Sn₃CdZnO₈ (space group Cm, no. 8), +1.5% [010] uniaxial strain
functional: r²SCAN
frequency of the lowest Γ-point optical mode (negative values denote imaginary frequencies): 97.82 cm^-1
ε_∞ (isotropic average): 3.979
long-wavelength index of refraction (isotropic average): 1.995

Sc2GaP (space group Cmcm)
functional: HSE
frequency of the lowest Γ-point optical mode (negative values denote imaginary frequencies): 81.13 cm^-1

BiAu₂In (space group Pm, no. 6)
functional: HSE
remark: doubtful: it relaxed to a cell whose proportions differ from the given one's by over 8%
frequency of the lowest Γ-point optical mode (negative values denote imaginary frequencies): 36.21 cm^-1

GaRe₅ (space group Cmmm, no. 65), -3% equibiaxial strain in (100)
functional: r²SCAN
frequency of the lowest Γ-point optical mode (negative values denote imaginary frequencies): 92.92 cm^-1

Sn₇Ge₃PbSi (space group P3m1, no. 156)
functional: r²SCAN
frequency of the lowest Γ-point optical mode (negative values denote imaginary frequencies): 25.42 cm^-1

MgZn5Te6 (space group P3m1)
functional: MACE-MPA-0+D3(BJ) (machine-learned potential)
frequency of the lowest Γ-point optical mode (negative values denote imaginary frequencies): 21.88 cm^-1

K2ZnF4 (space group I4/mmm)
functional: GGA-PBEsol
frequency of the lowest Γ-point optical mode (negative values denote imaginary frequencies): 100.4 cm^-1

LaPtSi (space group I41md), -0.5% biaxial strain in the (001) plane
functional: GGA-PBEsol
frequency of the lowest Γ-point optical mode (negative values denote imaginary frequencies): 69.01 cm^-1

Bi₂AuGa (space group R3m, no. 160)
functional: vdW-DF
frequency of the lowest Γ-point optical mode (negative values denote imaginary frequencies): 14.97 cm^-1

β-cristobalite silicon(IV) oxide (space group I4̄2d, no. 122), +1.5% equibiaxial strain in (110)
functional: non-SCC DFTB (tight binding)
frequency of the lowest Γ-point optical mode (negative values denote imaginary frequencies): 126.4 cm^-1

RbCu3TeSe (space group P3m1)
functional: HSE
frequency of the lowest Γ-point optical mode (negative values denote imaginary frequencies): 55.58 cm^-1

TaIrTiAl (space group F-43m)
functional: HSE
remark: not the ground state
frequency of the lowest Γ-point optical mode (negative values denote imaginary frequencies): 148.8 cm^-1

RuLaBa₂O₆ (space group P1̄, no. 2), +0.5% equibiaxial strain in (100)
functional: r²SCAN
remark: not the ground state
frequency of the lowest Γ-point optical mode (negative values denote imaginary frequencies): 49.50 cm^-1

Nb4VCrC2N4 (space group Cm), +3% biaxial strain in the (100) plane
functional: r²SCAN
frequency of the lowest Γ-point optical mode (negative values denote imaginary frequencies): 160.7 cm^-1

CuPdLa₂Ge₂ (space group P6̄m2, no. 187), +1.6% [11̄00] uniaxial strain
functional: HSE
frequency of the lowest Γ-point optical mode (negative values denote imaginary frequencies): 31.32 cm^-1

Ag₂AsS₃ (space group Imm2, no. 44)
functional: MACE-MPA-0 (machine-learned potential)
frequency of the lowest Γ-point optical mode (negative values denote imaginary frequencies): 39.78 cm^-1

RhV (space group P2/m, no. 10)
functional: GGA-PBEsol
frequency of the lowest Γ-point optical mode (negative values denote imaginary frequencies): 115.5 cm^-1

Tl₃TeBr (space group C2/m, no. 12), +1.5% equibiaxial strain in (100)
functional: GGA-PBEsol
frequency of the lowest Γ-point optical mode (negative values denote imaginary frequencies): 16.86 cm^-1

Cd₃HgS₂Te₂ (space group P3m1, no. 156)
functional: r²SCAN
frequency of the lowest Γ-point optical mode (negative values denote imaginary frequencies): 17.35 cm^-1

Hg₂CdMgS₄ (space group Pm, no. 6)
functional: HSE
frequency of the lowest Γ-point optical mode (negative values denote imaginary frequencies): 27.05 cm^-1

cobalt phosphosulphide (CoPS) (space group Pmn2₁, no. 31), -1% [100] uniaxial strain
functional: GGA-PBEsol
frequency of the lowest Γ-point optical mode (negative values denote imaginary frequencies): 198.5 cm^-1

rhombohedral perovskite lanthanum aluminum oxide
functional: GGA-PBEsol
frequency of the lowest Γ-point optical mode (negative values denote imaginary frequencies): 28.17 cm^-1
average lattice thermal conductivity at room temperature: 8.287 W/mK
phonon thermal conductivity perpendicular to the c-axis at room temperature: 7.595 W/mK
c-axis lattice thermal conductivity at room temperature: 9.672 W/mK
lattice thermal conductivity (κ_xx + κ_yy + κ_zz)/3 at room temperature with one isotope per element: 8.295 W/mK
experiment: thermal conductivity = 0.32 W/(cm K) (single crystal, substrate at superconducting YBCO bolometer operating temperature), thermal conductivity = 11.5 W/(m K) (295 K, dc heated bar)

barium aluminum tantalate (Ba₂AlTaO₆) (space group Fm3̄m, no. 225), external pressure of 2 GPa
functional: GGA-PBEsol
frequency of the lowest Γ-point optical mode (negative values denote imaginary frequencies): 137.8 cm^-1
ε_∞ (isotropic average): 4.722
long-wavelength index of refraction (isotropic average): 2.173
double refraction (n_e − n_o): 0.000

Sc₂S (space group P3̄m1, no. 164)
functional: r²SCAN
frequency of the lowest Γ-point optical mode (negative values denote imaginary frequencies): 177.8 cm^-1